First-principles data

When 6H-SiC is calculated with DFT (PBEsol), the average volume per atom is 10.4 Å3/atom. Measurements on it find a volume of 10.36 Å³/atom (6-layer polytype, diffraction). When monoclinic W2ZnEuO8 (P2/c, #13) is calculated with PBE+U, the average volume per atom is 14.2 Å3/atom. We ran AM05 on WC-type NbN (P-6m2, #187) (at a pressure of 9 GPa) and found that its average volume per atom is 10.5 Å3/atom. In the lab, NbN (P-6m2) at ambient pressure shows a volume of 10.44 Å³/atom (diffraction). When trigonal ordered In0.25Ga0.75Te (P3m1, #156) (+1.5% [1-100] uniaxial strain) is calculated with SevenNet-l3i5+D3(BJ) (machine-learned potential), the average volume per atom is 31.1 Å3/atom.